DFT results

Mn$_{3}$NaO$_{6}$ (space group C2/m, No. 12) was studied in r2SCAN+rVV10, where its largest atomic spin magnetic moment equals 2.381 Bohr magnetons.

Within PBEsol, Cs4IrS3O (space group P1) (remark: not the ground state) is found to have a largest atomic spin magnetic moment of 1.022 Bohr magnetons and a ΔE$_{mix}$ vs. C2/m Cs$_{4}$IrO$_{4}$ and C2/m Cs$_{4}$IrS$_{4}$ of 18.51 meV per atom.

H substituting for O in scheelite-type SrMoO4 (space group I41/a) (12.5% H) was studied in MS1 (remark: doubtful: differences from other cells or methods may come from unequal k-meshes, smearings or other settings), where its largest atomic spin magnetic moment equals 0.730 Bohr magnetons.

Within PBEsol, the neutral Vac$_{\mathrm{Ge}}$ defect in CaGeO$_{3}$ (space group R$\bar{3}$, No. 148) (supercell of 40 atoms) is found to have a largest atomic spin magnetic moment of 0.481 Bohr magnetons.

zircon-type GdO$_{4}$V was studied in r2SCAN+SOC, where its largest atomic spin magnetic moment equals 6.699 Bohr magnetons and its largest single-atom μ$_{orb}$ (magnitude) equals 0.008 Bohr magnetons.

Within HSE06, the (111) facet of Br$_{6}$Cs$_{2}$U (space group Fm$\bar{3}$m, No. 225) (19.1 Å thick) is found to have a largest atomic spin magnetic moment of 2.045 Bohr magnetons.

The (010) facet of FeGaPt$_{3}$ (space group C2/c, No. 15) (7.2 Å thick) was studied in HSEsol, where its largest atomic spin magnetic moment equals 3.545 Bohr magnetons.

Cl$_{5}$Cs$_{2}$IrO (space group Cmcm, No. 63) was studied in r2SCAN, where its largest atomic spin magnetic moment equals 0.880 Bohr magnetons.

The Se$_{\mathrm{I}}$ defect (site 2 of 4) in I$_{3}$Mo (space group Pmmn, No. 59) (1 out of 24) was studied in r2SCAN+rVV10 (remark: doubtful: the cell may not be fully relaxed), where its largest atomic spin magnetic moment equals 2.270 Bohr magnetons.

Within WC, AuCr4GaS8 (space group F-43m) (remark: not the ground state) is found to have a largest atomic spin magnetic moment of 3.054 Bohr magnetons.

Within r2SCAN, AlCr (space group Pnma, No. 62) (remark: doubtful: the cell isn't fully relaxed) is found to have a largest atomic spin magnetic moment of 2.478 Bohr magnetons.

CrO$_{8}$SbSc$_{2}$ (space group Cmmm, No. 65) was studied in PBEsol, where its largest atomic spin magnetic moment equals 0.940 Bohr magnetons.

Within r2SCAN, zircon-type CrO$_{4}$Sm is found to have a largest atomic spin magnetic moment of 5.121 Bohr magnetons.

Within CAM-B3LYP, H substituting for O (next to 2 Sc and 1 Ta) in wolframite-type ScTaO4 (space group P2/c) (1 in 16) (remark: doubtful: differences from other cells or methods may come from unequal k-meshes, smearings or other settings) is found to have a largest atomic spin magnetic moment of 0.423 Bohr magnetons.

The (100) facet of FeLiO$_{3}$ (space group Pnna, No. 52) (7.1 Å thick) was studied in HSE06 (remark: not the ground state), where its largest atomic spin magnetic moment equals 2.483 Bohr magnetons.

Within PBEsol, CrCuS$_{2}$ (space group R3m, No. 160) is found to have a largest atomic spin magnetic moment of 2.816 Bohr magnetons. In experiments on it, the ordered moment is 2.37 μB (for Cr, by neutron diffraction).